DFT results

Compound  Space group  System  Functional  Result  experiment
PRe2  Pnma  -  r²SCAN+rVV10  bulk modulus 324 GPa  bulk modulus 304 GPa (powder)
Rh2Y  Fd-3m  -  DFT-PBEsol  formation enthalpy -0.73 eV per atom  formation enthalpy -196.2 kJ/mol (powder, direct synthesis calorimetry at 1473 K)
gamma(H)-Bi2MoO6  -  lattice parameters and atomic positions from r2SCAN+rVV10  DFT (r2SCAN)  high-frequency dielectric constant ε∞ 5.22  -
cubic Laves phase Al2Gd  -  -  optB86b-vdW  spin magnetic moment of Gd 7.15 μB  -
chalcopyrite GaLiTe2  I-42d  lattice parameters and atomic positions from r2SCAN+rVV10  G0W0@PBE  calculated smallest valence-to-conduction band separation at the same k-point 2.78 eV  band gap 2.31 eV (chalcopyrite)
PbCuAsS3  Pmn21  -  OFR2  atomic volume 22.3 A^3/atom  volume 22.49 Å³/atom (diffraction)
K2CuGa3Se6  C2/c  -  PBE+D3  cell parameter a 10.996 Å; b 11.016 Å; unit cell dimension c 20.739 Å; unit-cell angle β 97.69 °  -
α-Al2O3  -  -  DFT-PBE  low-frequency dielectric constant 11.0  static permittivity 9.6 (α (corundum), 298 K, 99% Al2O3 ceramic)
NaP2S6Yb  P-1  -  r²SCAN+D4  magnetization M 0.10 Bohr magnetons per atom  -
cattierite (CoS2)  -  -  RPBE  atomic volume 14.4 A^3/atom  volume 14.16 Å³/atom (295 K, diffraction)
hedenbergite (CaFeO6Si2)  -  -  PBE0  atomic volume 11.4 A^3/atom  volume 11.25 Å³/atom (diffraction)
Cr2NiO4  Fd-3m  -  BEEF-vdW  spin magnetic moment of Ni 1.34 μB; spin magnetic moment of Cr 2.38 μB  Cr2NiO4 (Fddd): ordered moment 1.83 μB (for Ni, 2 K, neutron powder diffraction), ordered moment 1.49 μB (for Cr, 2 K, neutron powder diffraction)
O18Pb2Se5V3  Pnma  cell and ions relaxed in r2SCAN+U  r²SCANh  calculated bandgap 3.17 eV  O18Pb2Se5V3 (orthorhombic): band gap 3.14 eV
chalcopyrite AgGaS2  -  -  HSE06+D3  low-frequency dielectric constant 8.2  static permittivity 8.41 (average over crystal directions)
PbO-type FeTe  -  -  PBE+U  calculated bandgap 1.35 eV  -
cubic O3Tl2  -  -  BLYP  cell parameter a 10.923 Å  a = 10.57 Å (D5_3 (bixbyite type))
cubic BaO3Ti  Pm-3m  -  BEEF-vdW  calculated bandgap 1.78 eV  band gap 3.41 eV (thermal gap from high-temperature equilibrium conductivity (above 600 C), conductivity minimum vs PO2)
Bi2I4O13  P212121  -  PBE+D3  formation enthalpy -0.64 eV per atom  -
skutterudite As3Ir  -  -  LAK  formation enthalpy -0.46 eV per atom  -
Ag2Lu  I4/mmm  -  rev-vdW-DF2  cell parameter a 3.639 Å; unit cell dimension c 9.085 Å  a = 3.628, c = 9.113 Å (MoSi2 type)
Ba2GdInTe5  Cmc21  -  HSEsol  spin magnetic moment of Gd 7.04 μB  -
CaAlSiN3  Cc  -  DFT (r2SCAN)  E_coh 5.64 eV per atom  -
BBe4  P4/nmm  -  PBE+D3  shear modulus (isotropic average) 166 GPa; isotropic modulus of elasticity E 363 GPa; isotropic Poisson's ratio 0.0936; elastic stiffness constant C11 408 GPa; elastic stiffness constant C12 -20.2 GPa; elastic stiffness constant C13 56.7 GPa  shear modulus 135 GPa (ceramic, contains BeO and BeB2 impurities and some porosity), Poisson's ratio 0.094 (ceramic, 1.5% voids)
Ba3Ho2P4S16  Pbcn  -  HSEsol  formation enthalpy -1.35 eV per atom  -
F3Sb  Ama2  -  optB86b-vdW  cell parameter a 7.188 Å; b 7.364 Å; unit cell dimension c 4.831 Å  a = 7.26, b = 7.46, c = 4.95 Å (single crystal, single-crystal diffraction, on the paper's own axes)
Pt  -  -  PBE0  atomic volume 15.2 A^3/atom  volume 15.09 Å³/atom (diffraction)
CdTe  -  lattice parameters and atomic positions from r2SCAN+rVV10  r²SCAN+rVV10 with independent particles and HSE06's gap, where absorption reaches 1 per μm  calculated optical band gap 1.61 eV  band gap 1.47 eV (300 K)
CdO  Fm-3m  -  revPBE  atomic volume 13.9 A^3/atom  volume 12.94 Å³/atom (diffraction)
B1 INa  -  -  B3LYP  elastic stiffness constant C33 26.0 GPa; elastic stiffness constant C44 7.8 GPa; elastic stiffness constant C66 7.8 GPa  C44 7.33 GPa (cubic, single crystal)
cubic Mg2Sn  -  -  revPBE+D3  shear modulus (isotropic average) 32.4 GPa; isotropic modulus of elasticity E 79.1 GPa; isotropic Poisson's ratio 0.219; elastic stiffness constant C11 82.9 GPa; elastic stiffness constant C12 29.0 GPa; elastic stiffness constant C13 29.0 GPa  shear modulus 34.2 GPa (Voigt average from measured stiffnesses), C11 82.4 GPa, C12 20.8 GPa (sound velocities)
chalcopyrite ZnSnAs2  I-42d  -  r²SCAN+D4  calculated smallest valence-to-conduction band separation at the same k-point 0.39 eV  band gap 0.73 eV
half-Heusler NiSnZr  -  -  r²SCAN0  cell parameter a 6.079 Å  a = 6.109 Å (neutron powder diffraction)